With r²SCAN+rVV10, we obtain for a Hf2N2Po(100) slab [C2/c] (alternative slab cut) (remark: may be polar) an E_surf of 1.38 J m-2. With r²SCAN+rVV10, we obtain for CeSbH [P63/mmc] a net magnetic moment μ of 0.00 μB/atom. Calculations on LiBiCdCl6 [P312] with r²SCAN+rVV10 yield a largest principal effective mass of holes of 2.37 m_e, a VB1–VB2 splitting at the VBM of 0.62 eV, a smallest splitting between the lowest and next conduction bands near the conduction band minimum of 0.92 eV and a smallest separation ΔE_min to the next band for near-edge hole states of 0.43 eV. Calculations on L12 Nb3Si with r2SCAN yield a density of 7.61 g cm⁻³, an energy relative to competing phases of 210 meV per atom, an E_coh per atom of 6.27 eV per atom and a DOS(E_F) of 1.02 per eV per atom. In experiments on Nb3Si (hexagonal), the density is 7.8 g/cm³. Calculations on beta-MnO2 [P42/mnm] with r²SCANh yield a calculated min. direct gap of 1.95 eV and a density of 5.30 g cm⁻³. In the lab, it shows a band gap of 0.26 eV (powder) and a density of 5.06 g/cm³ (pyrolusite, from specific gravity). With r2SCAN, we obtain for SrSn3S4 [Cm] a calculated electronic band gap of 1.54 eV. Calculations on Ca2HgN2 [I4/mmm] with r²SCAN+rVV10 yield a density of 6.07 g cm⁻³, an energy relative to competing phases of 38 meV per atom, an E_coh per atom of 3.68 eV per atom and a DOS(E_F) of 0.07 per eV per atom. With r²SCAN+rVV10, we obtain for LuNbO4 [Cmm2] an E_form of -3.36 eV per atom. With r2SCAN, we obtain for UAl4 [I4/mmm] an E_form of -0.14 eV per atom. In the lab, UAl4 (Imma) shows a formation enthalpy of -29.8 kcal/mol, or -0.258 eV/atom (298 K, adiabatic calorimetry). With r²SCAN+rVV10, we obtain for NaNbO2 [P63/mmc] an E_form of -2.54 eV per atom. With r2SCAN, we obtain for Ba2YVO6 [Fm-3m] a density of 6.03 g cm⁻³, an energy relative to competing phases of 99 meV per atom and an E_coh per atom of 6.19 eV per atom. Calculations on LaPtSi [I41md] with r2SCAN yield an E_form of -1.25 eV per atom.